{"compound": "NiC2O4 (nickel(II) oxalate)", "space_group": "P21/c", "system": "Co(Ni), site fraction 1/4", "method": "HSE06", "remark": "not the ground state", "calculated width of the largest electronic gap close to EF [eV]": 4.333, "calculated energy gap between occupied and unoccupied states [eV]": 4.333, "total spin moment ms of the cell [μB]": 9, "maximum site-projected spin moment [μB]": 2.692}
{"compound": "3R-molybdenum(IV) sulfide", "space_group": "R3m", "system": "Si(Mo), site fraction 1/12", "method": "r2SCAN+D3(BJ)", "calculated width of the largest electronic gap close to EF [eV]": 0.728, "calculated energy gap between occupied and unoccupied states [eV]": 0.000}
{"compound": "ordered Cd0.75Hg0.25Se0.75Te0.25", "space_group": "P3m1", "method": "HSE06", "calculated width of the largest electronic gap close to EF [eV]": 0.480, "calculated energy gap between occupied and unoccupied states [eV]": 0.480}
{"compound": "cubic strontium titanium oxide", "system": "Ni(Ti), 25% Ni doping", "experiment": "SrTiO3 (Pm-3m): band gap 3.26 eV (an indirect gap, at a low temperature, by optical absorption, on a single crystal)", "method": "B3PW91", "calculated width of the largest electronic gap close to EF [eV]": 1.969, "calculated energy gap between occupied and unoccupied states [eV]": 1.969}
{"compound": "MoTlOI4", "space_group": "P1", "system": "neutral I vacancy (site 2 of 2), 28-atom cell", "method": "HISS", "remark": "not the ground state", "calculated width of the largest electronic gap close to EF [eV]": 1.473, "calculated energy gap between occupied and unoccupied states [eV]": 1.473, "total spin moment ms of the cell [μB]": 5, "maximum site-projected spin moment [μB]": 1.052}
{"compound": "Cs2MoF6", "space_group": "P-3m1", "method": "vdW-DF2", "calculated width of the largest electronic gap close to EF [eV]": 3.990, "calculated energy gap between occupied and unoccupied states [eV]": 0.140}
{"compound": "BaVO3Cl", "space_group": "Pnma", "system": "S(O) (2-fold site), site fraction 1/24", "method": "r2SCAN", "calculated width of the largest electronic gap close to EF [eV]": 1.816, "calculated energy gap between occupied and unoccupied states [eV]": 1.816}
{"compound": "chalcopyrite MgSiAs2", "space_group": "I-42d", "system": "Au substituting for Si, 1 in 8", "experiment": "undoped MgSiAs2 (I-42d): band gap 1.83 eV", "method": "LDA", "calculated width of the largest electronic gap close to EF [eV]": 0.845, "calculated energy gap between occupied and unoccupied states [eV]": 0.000}
{"compound": "Y2CS", "space_group": "R-3m", "system": "neutral S interstitial, 28-atom cell", "method": "r2SCAN", "calculated width of the largest electronic gap close to EF [eV]": 0.486, "calculated energy gap between occupied and unoccupied states [eV]": 0.486}
{"compound": "Ga2AlBAs4", "space_group": "P-42m", "system": "B(As) (q = 0), 64-site supercell", "method": "SCAN+rVV10", "calculated width of the largest electronic gap close to EF [eV]": 0.630, "calculated energy gap between occupied and unoccupied states [eV]": 0.000}
{"compound": "TiAl2Cl8", "space_group": "C2/c", "method": "HSE06+D3(BJ)", "remark": "doubtful", "calculated width of the largest electronic gap close to EF [eV]": 2.937}
{"compound": "Ca2H3Br", "space_group": "P-3m1", "method": "HSE06", "calculated width of the largest electronic gap close to EF [eV]": 2.555, "calculated energy gap between occupied and unoccupied states [eV]": 2.555}
{"compound": "Ga3AlAs4", "space_group": "P21", "experiment": "Ga0.75Al0.25As (alloy, F-43m): band gap 1.81 eV (film, 300 K, direct, reflectivity)", "method": "HSE06", "calculated width of the largest electronic gap close to EF [eV]": 0.307, "calculated energy gap between occupied and unoccupied states [eV]": 0.307}
{"compound": "LuF3", "space_group": "Pm-3m", "system": "neutral F vacancy, 32-atom cell", "method": "PBEsol", "calculated width of the largest electronic gap close to EF [eV]": 4.394, "calculated energy gap between occupied and unoccupied states [eV]": 0.573}
{"compound": "ordered HgSn0.5Si0.5P2", "space_group": "I-4", "method": "r2SCANh", "calculated width of the largest electronic gap close to EF [eV]": 1.294, "calculated energy gap between occupied and unoccupied states [eV]": 1.294}
{"compound": "Mg3BN3 (magnesium boronitride)", "space_group": "P4/mmm", "system": "V(Mg) (q = 0) (5-fold site), 56-site supercell", "method": "HISS", "calculated width of the largest electronic gap close to EF [eV]": 1.778, "calculated energy gap between occupied and unoccupied states [eV]": 0.000, "total spin moment ms of the cell [μB]": 2, "maximum site-projected spin moment [μB]": 0.404}